Computed values

In the lab, YTaO4 (P2/c) shows a = 5.108 Å (powder XRD, on the paper's own axes). r2SCAN gives M'-yttrium tantalate (#13) a lattice constant a of 5.121 Å, a lattice constant b of 5.466 Å, a lattice constant c of 5.311 Å and a β of the conventional cell of 96.45 °. PBEsol gives the NaLuPo<sub>2</sub> (11-20) surface (#166) (6.6 Å film) a calculated band gap of 0.6 eV.